Simulation summary

We ran r²SCAN0 on Cs₂SnP₂Se₆ [P2₁/c, no. 14] and found that its lattice parameter along the a axis is 10.206 Å, its cell parameter along the b axis is 12.980 Å, its cell length c is 11.519 Å and its unit cell parameter beta is 94.63 °.
When Y5Pb3 [P63/mcm] is calculated with rVV10, the lattice parameter along the a axis is 9.113 Å and the cell length c is 6.663 Å.
We ran GGA-PBEsol on iseite (Mn₂Mo₃O₈) and found that its lattice parameter along the a axis is 5.759 Å and its cell length c is 10.083 Å. Experiment gives it a = 5.797 Å (Zn2Mo3O8 type, hexagonal).
We ran r²SCAN0 on L12 FeNi₃ and found that its lattice parameter along the a axis is 3.544 Å. Experimentally, it has a = 3.54 Å (L1_2).
We ran PBE+U on BaMnF4 [Cmc21] and found that its lattice parameter along the a axis is 4.274 Å, its cell parameter along the b axis is 15.543 Å and its cell length c is 6.069 Å. In the lab, it shows a = 4.22 Å (on the paper's own axes).
When Be₃Mn₄Si₃O₁₂S [P-43n, no. 218] is calculated with LDA, the lattice parameter along the a axis is 8.116 Å. When Be3Mn4Si3O12S (P-43n) is measured, a = 8.29 Å (helvite).
We ran PBE0 on cadmium tetraphosphide [P2₁/c, no. 14] and found that its lattice parameter along the a axis is 5.290 Å, its cell parameter along the b axis is 5.166 Å, its cell length c is 7.640 Å and its unit cell parameter beta is 99.01 °. Experimentally, CdP4 (P21/c) has a = 5.27, b = 5.19, c = 7.66 Å (X-ray diffraction, on the paper's own axes).
We ran revPBE on Co₂FeGa [Fm-3m, no. 225] and found that its lattice parameter along the a axis is 5.757 Å. As measured, it has a = 5.741 Å (polycrystal, 295 K, powder X-ray diffraction).